Computed values

At the PET-OMat-S (machine-learned potential) level, Au on the Cd site in ordered Cd0.25Hg0.75S (No. 31) (1-in-4 replacement) shows an energy of substitution of 1.9 eV.

In the lab, LaIr2Ge2 (P4/nmm) shows a band gap of 0 eV (a metal, no gap). According to OFR2, LaIr2Ge2 (No. 129) has a calculated electronic band gap of 0.0 eV.

According to TM, a neutral missing Na atom in Na2HgBr4 (No. 65) (28-atom simulation cell, with respect to the elemental phases) (remark: doubtful: it includes the strain energy of another functional's geometry) has an E_f of 4.2 eV.

At the PBEsol level, Hf substituting for Y (site 2 of 2) in Y2ZnO4 (C2/m) (1 in 8) shows a total spin magnetic moment of the cell of 0.971 Bohr magnetons and a largest single-site spin moment (m_max) of 0.048 Bohr magnetons.